DFT results

Within PBEsol+U, TaVMo2O11 in R3m (on the lattice of TaNbMo2O11) is found to have a calculated band gap of 1.31 eV.

NbPtS2Se2 in P2/m, monoclinic was studied in DFT (LDA) (remark: without LO-TO splitting), where its highest phonon wavenumber at q = 0 (without LO–TO splitting) equals 318 cm-1.

Within PBE+D3, cuprite (Cu2O) (remark: without LO-TO splitting) is found to have a highest phonon wavenumber at q = 0 (without LO–TO splitting) of 630 cm-1. In the lab, Cu2O (Pn-3m) shows a highest zone-centre phonon of 605 cm⁻¹ (cuprite, single crystal, infrared reflectance with Kramers-Kronig transformation).

orthorhombic GeS in Pnma, orthorhombic ((100) plane strained biaxially by -0.5%) was studied in DFT (LDA), where its harmonic average of the effective mass of holes over crystal directions equals 0.479 m0. In experiments on unstrained GeS (orthorhombic layered, Pnma), the hole mass is 2.44 m_e (along c, 77 K, ARPES).

O3-NaVO2 was studied in DFT-HSE06 (remark: not the ground state), where its largest local magnetic moment (spin contribution) equals 1.843 Bohr magnetons. In the lab, NaVO2 (C2/m) shows an ordered moment of 0.98 μB (powder, for V).

rutile VO2 in P42/mnm, tetragonal ((001) plane strained biaxially by +2.4%) was studied in DFT-PBE, where its lattice parameter along the a axis equals 4.696 angstrom, its cell length c equals 2.801 angstrom, its theoretical density equals 4.460 g/cm³, its mean nearest-neighbour distance equals 1.923 angstrom, its shortest O–neighbor distance in the first coordination shell equals 1.923 angstrom and its maximum first-shell O–neighbour separation r_max equals 2.003 angstrom. In experiments on unstrained VO2 (C4 (rutile type), P42/mnm), the density is 4.65 g/cm³. In experiments on unstrained VO2 (rutile R, P42/mnm), a = 4.55, c = 2.86 Å (high-temperature phase).

Within MACE-MPA-0 (machine-learned potential), Ga3Al5N8 in Cm (-0.5% biaxial strain in the (001) plane) is found to have an E(ε) − E(0) of 0.612 meV per atom and an average in-plane normal stress (+ tensile, − compressive) of -1.782 GPa.

Within DFT-PBE, Ti2AlO4 in Fd-3m, cubic (at 9 GPa) is found to have a DOS within ~0.4 eV of EF of 0.467 states/eV per atom.

NbReB in Fmmm, orthorhombic (uniaxially strained by +3% along [001]) was studied in DFT-PBE, where its cell volume per atom equals 12.7 Å^3/atom.

Within DFT-PBEsol, Zn2HfSnO6 in R3 (+1% uniaxial strain along [11-20]) is found to have a lattice parameter along the a axis of 5.273 angstrom, a cell length c of 14.13 angstrom, a theoretical density of 7.621 g/cm³, a mean nearest-neighbour distance of 2.001 angstrom, a shortest Zn–neighbor distance in the first coordination shell of 1.978 angstrom and a maximum first-shell Zn–neighbour separation r_max of 2.004 angstrom.

VMn2Sn in Ama2, orthorhombic was studied in DFT-PBE (remark: doubtful), where its lattice parameter along the a axis equals 4.389 angstrom, its cell parameter along the b axis equals 9.728 angstrom, its cell length c equals 5.484 angstrom, its theoretical density equals 7.931 g/cm³ and its mean nearest-neighbour distance equals 2.469 angstrom.

RbNiZrF7 in Cmcm, orthorhombic was studied in PBE+U, where its cell volume per atom equals 15.1 Å^3/atom.

Within MACE-MPA-0+D3(BJ) (machine-learned potential), InB3N3P in Pmm2, orthorhombic is found to have a lowest q = 0 optical phonon frequency ν_opt (minus sign if imaginary) of -140.6 cm-1.

Y11Co4In9 in Cmmm, orthorhombic was studied in DFT-PBE, where its cell volume per atom equals 23.7 Å^3/atom.

WMoRu3Co3 in Pm, monoclinic was studied in DFT-PBE, where its cell volume per atom equals 13.0 Å^3/atom.

Hf4VC5 in R-3m, rhombohedral was studied in DFT-PBEsol, where its theoretical density equals 11.88 g/cm³, its mean nearest-neighbour distance equals 2.248 angstrom, its lattice parameter along the a axis equals 3.202 angstrom, its cell length c equals 38.96 angstrom and its mean distance between the vanadium site and the 6 closest atoms equals 2.166 angstrom.

Within MACE-MPA-0 (machine-learned potential), ScSb in Fm-3m (on the lattice of ScSe) is found to have a shear modulus (VRH average) of 58.51 GPa, an isotropic Young's modulus in the Voigt–Reuss–Hill (VRH) scheme of 155.6 GPa, an elastic tensor component C11 of 380.4 GPa, an elastic tensor component C12 of 38.80 GPa, an elastic tensor component C44 of 22.87 GPa and a Poisson's ratio from the Hill-averaged bulk and shear moduli of 0.330.

CuGaSe2 in P63/mmc (-1.5% biaxial strain in the (0001) plane) was studied in DFT-PBEsol, where its lattice parameter along the a axis equals 3.732 angstrom, its cell length c equals 14.55 angstrom, its theoretical density equals 5.509 g/cm³, its mean nearest-neighbour distance equals 2.325 angstrom, its shortest Ga–neighbor distance in the first coordination shell equals 2.566 angstrom and its maximum first-shell Ga–neighbour separation r_max equals 2.566 angstrom. Experiment gives unstrained CuGaSe2 (chalcopyrite, I-42d) a density of 5.56 g/cm³.

BaMnPAs in I4/mmm (+1.6% biaxial strain in the (110) plane) was studied in DFT-PBEsol, where its strain component in the direction normal to (110) equals -0.760 %.

Within GW (G₀W₀@PBE), Ga3AlO6 in R3 is found to have a calculated band gap of 5.36 eV. When Al0.5Ga1.5O3 (alloy, monoclinic beta, C2/m) is measured, the band gap is 5.15 eV (film, XPS energy loss onset).

Within RPBE, Cd4Mg4Te7Se in P3m1 is found to have a calculated band gap of 1.51 eV.

Within MACE-MPA-0 (machine-learned potential), H2Mg2SiO5 in Imm2, orthorhombic is found to have a cell volume per atom of 12.0 Å^3/atom.

Within WC, Sc2O3 in C2/m, monoclinic is found to have a calculated band gap of 3.75 eV. Measurements on Sc2O3 (Ia-3) find a band gap of 5.9 eV (single crystal).

Within SevenNet-l3i5 (machine-learned potential), K2AgF4 in C2/m, monoclinic is found to have a heat of formation of -2.13 eV per atom.